Simulation summary

compound  symmetry  system  functional  result  expt.
GePbSe$_{4}$Zn  I-4, tetragonal  -  PET-MAD-S 1.6+D3(BJ) (machine-learned potential)  atomic volume 29.1 Å³/atom  -
hcp Cu  P6$_{3}$/mmc, hexagonal  -  PBE  cell parameter a 2.571 Å; c-axis lattice parameter 4.195 Å; mass per unit volume 8.788 g/cm3; average nearest-neighbor distance 2.570 Å; min. Cu–1NN distance 2.570 Å; largest Cu–ligand distance in the first coordination shell 2.571 Å  Cu (Fm-3m): density 8.92 g/cm³ (annealed)
In$_{2}$NP  Pmc2$_{1}$, orthorhombic  uniaxial strain ∥ [100]: -1%  PBEsol  elastic strain energy 0.715 meV per atom; uniaxial stress (+ tensile, − compressive) -1.148 GPa  -
TeZn  P6$_{3}$mc, hexagonal  -  PBE  mass per unit volume 5.431 g/cm3; average nearest-neighbor distance 2.674 Å; cell parameter a 4.365 Å; c-axis lattice parameter 14.31 Å; ⟨d$_{NN}$⟩ (Te site, 4-fold coordination) 2.676 Å  TeZn (F-43m): density 5.636 g/cm³ (300 K)
Ca3O2Se  P-3m1  -  PBEsol  electron effective mass 0.47 m_0  -
Co$_{3}$IrSi$_{8}$  C2/m, monoclinic  -  r²SCAN  atomic volume 13.2 Å³/atom  -
Cl$_{6}$CsTiTl  P3m1, trigonal  -  PBEsol  atomic volume 27.8 Å³/atom  -
WMoS2Se2  P3m1  -  PBE+D3(BJ)  atomic volume 18.5 Å³/atom  -
VTiCN  R3m  +2.4% uniaxial strain along [0001]  MS2  electronic DOS in a window of about ±0.2 eV centered on the Fermi energy 0.411 states/eV per atom; Fermi velocity averaged over the Fermi surface 4.270 10⁵ m/s  -
CsLiMoS$_{4}$  F-43m, cubic  -  PET-OMat-S (machine-learned potential)  formation energy -0.84 eV per atom  -
GeSiW  Cm, monoclinic  biaxial ε$_{∥}$ = -1%, (001) plane  PBE  cell parameter a 12.63 Å; cell parameter along the b axis 3.255 Å; c-axis lattice parameter 8.064 Å; mass per unit volume 10.99 g/cm3; average nearest-neighbor distance 2.618 Å; min. W–1NN distance 2.590 Å  -
CaPSY  P4/mmm, tetragonal  -  SevenNet-0 (machine-learned potential)  Voigt–Reuss–Hill shear modulus 38.59 GPa; Hill Young's modulus E$_{H}$ 98.39 GPa; C$_{11}$ 125.8 GPa; C$_{12}$ 64.59 GPa; C$_{13}$ 36.57 GPa; C$_{33}$ 130.4 GPa  -
ordered CoGe$_{0.5}$Si$_{0.5}$  P2$_{1}$, monoclinic  uniaxial strain ∥ [100]: +1.5%  r²SCAN  elastic strain energy 1.876 meV per atom; uniaxial stress (+ tensile, − compressive) 3.517 GPa  -
InAlSb2  P3m1  -  PBEsol  cell parameter a 4.470 Å; c-axis lattice parameter 7.361 Å; mass per unit volume 5.022 g/cm3; average nearest-neighbor distance 2.710 Å; min. Al–1NN distance 2.675 Å; largest Al–ligand distance in the first coordination shell 2.710 Å  -
CdCuO$_{4}$Zn$_{2}$  Pm, monoclinic  -  SevenNet-0 (machine-learned potential)  Voigt–Reuss–Hill shear modulus 25.45 GPa; Hill Young's modulus E$_{H}$ 71.20 GPa; ν$_{H}$ 0.399; polycrystalline longitudinal elastic wave velocity v$_{l}$ 5.114 km/s; transverse acoustic velocity v$_{T}$ in polycrystalline form 2.097 km/s; θ$_{D}$ from elastic constants 298.3 K  -
Mo2Se3Te  P3m1  -2.25% biaxial strain in the (0001) plane  LDA  calculated band-gap energy 0.61 eV  Mo2Se3Te (alloy, P63/mmc): optical gap 1.42 eV (1 layer, photoluminescence peak)